According to RPBE, a (103) slab of yttrium iron boride YFe₅B₂ (space group Immm) has a RPBE adsorption energy of O of -0.838 eV.

At the r2SCAN+rVV10 level, a neutral S vacancy in Ag2HgGeSeS3 (space group Pc) shows a change in net spin moment caused by a single vacancy of 0.00 μ_B.

At the DFT (r2SCAN) level, the lanthanum nickel germanide La₂Ni₃Ge₅ (space group Ibam) shows a bulk modulus K of 110 GPa.

According to hybrid DFT (HSE06), the gadolinium vanadium oxide GdV₂O₄ (space group Pnma) has a calculated smallest direct band-gap energy Eg,dir of 1.66 eV, a D_calc of 6.96 g/cm³ and a decomposition energy ΔEd (compound minus competing phases) of 56 meV per atom.

According to hybrid DFT (HSE06), the magnesium indium telluride MgIn₂Te₄ (space group R3̄m) has a calculated smallest direct band-gap energy Eg,dir of 0.92 eV and a calculated electronic band gap Eg with SOC included of 0.65 eV.

According to r2SCAN+rVV10, BaZn₃ intermetallic (space group Pmmn) has a G-modulus of 19 GPa and a tensile modulus of 49 GPa.

According to DFT (r2SCAN), the lutetium gold oxide LuAuO₂ (space group R3̄m) has a D_calc of 10.74 g/cm³, a decomposition energy ΔEd (compound minus competing phases) of 58 meV per atom and an E_coh of 5.78 eV atom⁻¹.

According to hybrid DFT (HSE06), the rubidium sodium cerium bromide Rb₂NaCeBr₆ (space group Fm3̄m) has a calculated band gap Eg of 4.62 eV.

At the DFT (r2SCAN) level, Na2Te2O5 (space group C2/c) shows a mean atomic volume of 15.2 Å³/atom. In experiments on Na2Te2O5 (C2/c), the volume is 15.02 Å³/atom (diffraction).

At the r2SCAN, harmonic level, the lanthanum tin oxide La₆Sn₃O₂ (space group I4/mmm) shows a r2SCAN frequency of the lowest optical mode at Γ (negative values denote imaginary frequencies) of 42 cm^-1, a highest Γ-point phonon frequency without LO-TO splitting (r2SCAN) of 289 cm^-1, a lowest r2SCAN phonon frequency at zone-boundary points q = G/2 (negative if imaginary) of 23 cm^-1, a largest imaginary phonon frequency (r2SCAN, given as negative, 0 if none) of 0 cm^-1, a maximum phonon energy ħω_max (r²SCAN) of 318 cm^-1 and an average phonon frequency (r2SCAN) of 130 cm^-1.

At the DFT (r2SCAN) level, Rh₂CuZn₃ intermetallic (space group Cmmm) shows a bulk modulus K of 172 GPa.

At the r2SCAN, against HSE06's band edges level, Cd on the In site (Cd(In)) in In₂CdGeN₄ (space group I4̄2m) shows an acceptor energy level EA measured from the top of the valence band of 0.21 eV and an ionisation energy of the defect's deepest level with respect to the closer band edge of 0.21 eV.

According to DFT (r2SCAN), MnZr7O16 (space group P1) (remark: the magnetic order is undecided) has a maximum local magnetic moment of 2.51 μ_B, a volume magnetization μ0M of 0.13 T and an energy advantage of parallel spin alignment over the best alternative arrangement of 0.0 meV per magnetic atom.

At the hybrid DFT (HSE06) level, LaSbO4 (space group P21/c) shows a calculated band gap Eg of 4.97 eV.

According to DFT (r2SCAN), a (110) slab of scandium titanium nitride Sc₄TiN₅ (space group I4/mmm) has a surface energy per unit area of 1.32 J/m^2.

According to DFT (LDA), ZrGeTe (space group P4/nmm) has a mean atomic volume of 20.6 Å³/atom. Experimentally, it has a volume of 21.42 Å³/atom (diffraction).

According to hybrid DFT (HSE06), wurtz-kesterite ZnAg₂SiS₄ has a valence-band Nv*K* at the HSE06 level of 0.9, a HSE06 hole effective mass along the lightest direction of 0.91 mₑ, a largest eigenvalue of the HSE06 hole effective mass tensor of 1.60 mₑ, a HSE06 minimum direct VB1–VB2 splitting near the VBM of 0.04 eV, an assured p-type complexity factor at the HSE06 level of 0.9 and an assured DOS mass md* for holes from HSE06 of 1.01 mₑ.

At the DFT (r2SCAN) level, Ba3ZnAl4 (space group Pmmn) shows a total magnetic moment per atom of 0.00 μB/atom.

At the DFT (r2SCAN) level, BeSiAsP (space group Cc) shows a mean atomic volume of 17.8 Å³/atom.

According to DFT (r2SCAN), HfGeTe₃ (space group Pnma) (temperature: 300, doping: 20) has a complexity factor (n-type, 10²⁰ carriers/cm³, 300 K) of 4.9, a ratio of the maximum n-type power factor along the best axis to the worst-axis power factor at the same carrier concentration and 300 K of 294.1, a complexity factor Nv*K* at a hole doping level of 10²⁰ cm⁻³ and T = 300 K of 2.7, a p-type power factor anisotropy at 300 K (best-axis peak over worst-axis value at the same doping) of 195.8 and a two-signed Seebeck coefficient S (T = 300 K) of 0.0 uV/K.

At the DFT (r2SCAN) level, a pyrochlore In₂Mn₂O₇(211) slab shows an adsorption energy of atomic hydrogen on a surface anion of -2.56 eV.

According to r2SCAN+rVV10, Sc₂BC₂ (space group I4/mmm) has a mean atomic volume of 11.8 Å³/atom.

At the DFT (r2SCAN) level, a (110) slab of zirconium zinc oxide Zr₄Zn₂O (space group Fd3̄m) shows a surface energy per unit area of 1.84 J/m^2.

According to DFT (r2SCAN), Sr3PbI8 (space group P-1) has an E_f of -1.64 eV atom⁻¹.